1. CdZnIn4Se4S4 (space group F-43m): HSE06 computed band gap 1.72 eV
2. monoclinic Li2Sn3O7 (space group C2, monoclinic): HSE06 computed band gap 3.52 eV
3. tetragonal ordered Mg0.8Hg0.2S (space group I4/m, tetragonal): HSE06 with spin-orbit coupling computed band gap 1.45 eV
4. Rb4La4Ta7ReO28 (space group P1): r2SCANh computed band gap 1.31 eV
5. orthorhombic GaTi4Ge2SbO16 (space group Pmma, orthorhombic): HSE06 computed band gap 2.95 eV
6. hexagonal Al2C (space group P63/mmc, hexagonal): r²SCAN computed band gap 0.06 eV
7. rhombohedral K7La5H2O10 (space group R-3m, rhombohedral): HSE06 computed band gap 4.66 eV
8. rhombohedral Hf4Tl2C3 (space group R-3m, rhombohedral), no spin: r²SCAN computed band gap 0.00 eV
9. trigonal Zn28PdO30 (space group P3, trigonal): r²SCAN computed band gap 1.15 eV
10. monoclinic CeTh6HfO16 (space group C2, monoclinic), no spin: r²SCAN computed band gap 2.15 eV
11. cubic Ni7MnO8 (space group Fm-3m, cubic): r2SCANh computed band gap 2.59 eV
12. Sb2O5 (space group C2/c): HSE06 computed band gap 2.33 eV [measured: Sb2O5 (phase not stated): band gap = 3.0 eV (anodic passive film on the metal)]
13. Li3LaN2 (space group Pmc21): HSE06 computed band gap 2.22 eV
14. CaRhPdSi (space group Cmcm): r²SCAN computed band gap 0.00 eV
15. triclinic Mg6Zn16InGaTe24 (space group P1, triclinic), no spin: HSEsol computed band gap 1.42 eV
16. orthorhombic SrTm2Se4 (space group Pnma, orthorhombic): HSE06 (remark: 4f levels left out) computed band gap 2.18 eV
17. tetragonal ordered Ba0.5Ca0.5H2 (space group P4/nmm, tetragonal), start: r²SCAN: GW (G₀W₀@r2SCAN) computed band gap 3.64 eV
18. rhombohedral MoHg6As7P7 (space group R3, rhombohedral): HSE06 computed band gap 0.39 eV
19. tetragonal KHf2N3 (space group I4/mmm, tetragonal): HSE06 computed band gap 2.51 eV
20. rhombohedral LaB3O6 (space group R-3c, rhombohedral): r2SCAN+rVV10 computed band gap 5.29 eV
21. triclinic Ac6PdI10 (space group P-1, triclinic): HSE06 computed band gap 0.36 eV
22. monoclinic Li2TlMgSbSe4 (space group Cm, monoclinic): HSE06 computed band gap 1.07 eV
23. tetragonal ZnGeMoO6 (space group P-421m, tetragonal): HSE06 computed band gap 4.99 eV
24. monoclinic Mg11RuW12O48 (space group P2, monoclinic): r2SCANh computed band gap 1.80 eV
25. orthorhombic Na2HfGeO5 (space group Cmc21, orthorhombic): HSE06 computed band gap 5.11 eV
26. orthorhombic Gd3GaO6 (space group Cmc21, orthorhombic): r²SCAN computed band gap 4.14 eV
27. monoclinic Cs23AlTh12Se36 (space group Cm, monoclinic): HSEsol computed band gap 2.07 eV
28. rhombohedral LiZn2PSe (space group R3m, rhombohedral): DD-RSH-CAM with spin-orbit coupling computed band gap 2.58 eV
29. monoclinic NaCuHfSe3 (space group P21/m, monoclinic): r²SCAN computed band gap 0.49 eV [measured: band gap = 1.3 eV (powder, diffuse reflectance)]
30. triclinic (AsH3)(H2S)7(As4S4)4 (space group P1, triclinic): an optimally tuned hybrid with spin-orbit coupling computed band gap 3.37 eV
31. monoclinic Y7BiCu16O32 (space group P2, monoclinic): HSE06 computed band gap 1.78 eV
32. orthorhombic Ba2Cd3O5 (space group Immm, orthorhombic): HSE06 computed band gap 1.60 eV